ordered InTe0.5Se0.5 (space group Cm, No. 8), +2% uniaxial deformation along [010]
functional: HSE06+D3
remark: without LO-TO splitting
highest-frequency Γ mode without LO–TO splitting: 212 cm^-1

AgInSTe (space group I212121, No. 24)
functional: r2SCAN0
calculated band gap Eg: 2.12 eV

CaCu2Zn2B (space group P4/mmm, No. 123), keeping the CaRu2Zn2B lattice
functional: DFT (r2SCAN)
density of states N(E) averaged over approximately EF ± 0.2 eV: 0.246 states/eV per atom
polarization-averaged intraband plasma energy: 4.527 eV
ωp (basal plane): 5.104 eV
Drude plasma energy ħω_p along the c axis: 3.062 eV
ρ0λ averaged over transport directions: 19.20 10⁻¹⁶ Ω m²
resistivity–mean free path product in the basal plane: 15.45 10⁻¹⁶ Ω m²

ScBiO4 (space group P2/c, No. 13)
functional: hybrid DFT (HSE06)
electron band mass: 0.41 m_e

In4NPSbAs (space group I-4, No. 82)
functional: hybrid DFT (HSE06)
volume per atom: 25.0 Å³ per atom

B5PAsSb3 (space group R3m, No. 160), -0.75% biaxial strain parallel to (10-10)
functional: CHGNet 0.3.0 (machine-learned potential)
frequency of the lowest Γ-point optical mode (negative values denote imaginary frequencies): 49.11 cm^-1

barium trisulfide (BaS3) (space group P-421m, No. 113)
functional: MACE-MPA-0+D3(BJ) (machine-learned potential)
volume per atom: 25.2 Å³ per atom
lab value: BaS3 (P21212): volume 24.16 Å³/atom (diffraction)

Zn3S2Se (space group P31m, No. 157)
functional: DFT-PBEsol
formation enthalpy: -0.77 eV/atom

V2Al3 (space group C2/m)
functional: hybrid DFT (HSE06)
remark: without LO-TO splitting
highest-frequency Γ mode without LO–TO splitting: 380 cm^-1

Mg4ZnCdS6 (space group C2/m, No. 12), under 10 GPa
functional: DFT-PBEsol
remark: without LO-TO splitting
highest-frequency Γ mode without LO–TO splitting: 414 cm^-1

CdGeAsSb (space group Cc, No. 9), -1% biaxial strain parallel to (100)
functional: PET-OMat-S (machine-learned potential)
frequency of the lowest Γ-point optical mode (negative values denote imaginary frequencies): 34.69 cm^-1

SrPb4SeS4 (space group Imm2, No. 44)
functional: GW (G0W0@HSE06)
calculated band gap Eg: 1.54 eV

Cs2PbSe2O8 (space group R-3m), on the lattice of Rb2PbSe2O8
functional: DFT (LDA)
calculated minimum direct band gap: 3.889 eV

CuAg3 (space group P-6m2, No. 187)
functional: hybrid DFT (HSE06)
compression modulus: 94 GPa

La2NiAs2 (space group I4/mmm, No. 139)
functional: HSE12
volume per atom: 26.9 Å³ per atom

RhCuAl2 (space group P4/mmm, No. 123)
functional: optPBE-vdW
frequency of the lowest Γ-point optical mode (negative values denote imaginary frequencies): 84.58 cm^-1

HfZrTiTe6 (space group P3m1)
functional: DFT (LDA)
density of states N(E) averaged over approximately EF ± 0.2 eV: 0.388 states/eV per atom

Cd4S2SeTe (space group I-4, No. 82)
functional: DFT (LDA)
frequency of the lowest Γ-point optical mode (negative values denote imaginary frequencies): 42.68 cm^-1

CaPdLiZn (space group R3m, No. 160)
functional: WC
formation enthalpy: -0.42 eV/atom

Al3InPAsSb2 (space group Cm, No. 8)
functional: MS2
remark: doubtful: it includes the strain energy of another functional's geometry
alloy formation enthalpy from the I-42m parent compounds In4PAsSb2 and Al4PAsSb2: 2.082 meV/atom

Ag2CdZrTe4 (space group I-42m, No. 121)
functional: TM
volume per atom: 33.0 Å³ per atom

α-tungsten diphosphide
functional: r2SCAN+SOC
calculated band gap Eg: 0.00 eV
lab value: WP2 (Cmc21): band gap 0 eV (a metal, no gap)

Cu2FeI4 (space group I-42m, No. 121)
functional: hybrid DFT (HSE06)
lattice parameter along the a axis: 6.158 Å
lattice constant c: 12.20 Å
density ρ: 4.957 g/cm3
average distance from each atom to its closest neighbor: 2.648 Å

Zr3S2SeTe3 (space group Cm, No. 8), under 6 GPa
functional: HSE06+D3(BJ)
density of states N(E) averaged over approximately EF ± 0.2 eV: 0.251 states/eV per atom

Hf2Ta3Pt (space group R-3m, No. 166)
functional: DFT (LDA)
calculated band gap Eg: 0.00 eV

NaKZnS2 (space group P3m1, No. 156)
functional: hybrid DFT (HSE06)
formation enthalpy: -0.73 eV/atom

K3AuS2 (space group R-3c)
functional: SOGGA11
remark: doubtful
directionally averaged hole effective mass (harmonic mean): 5.990 m_e

CdZnPb2Bi4 (space group I-4)
functional: DFT-PBEsol
remark: without LO-TO splitting
highest-frequency Γ mode without LO–TO splitting: 162 cm^-1

zinc metasilicate (ZnSiO3) (space group R3c, No. 161)
functional: hybrid DFT (HSE06)
calculated minimum direct band gap: 5.824 eV

Ba4Zr3O10 (space group I4/mmm, No. 139)
functional: HISS
frequency of the lowest Γ-point optical mode (negative values denote imaginary frequencies): 58.60 cm^-1

KLuRuH6 (space group F-43m, No. 216)
functional: HSEsol+SOC
calculated minimum direct band gap: 3.666 eV

zinc-blende indium nitride
functional: PET-OMat-S+D3(BJ) (machine-learned potential)
volume per atom: 15.8 Å³ per atom
lab value: InN (P63mc): volume 15.39 Å³/atom (diffraction)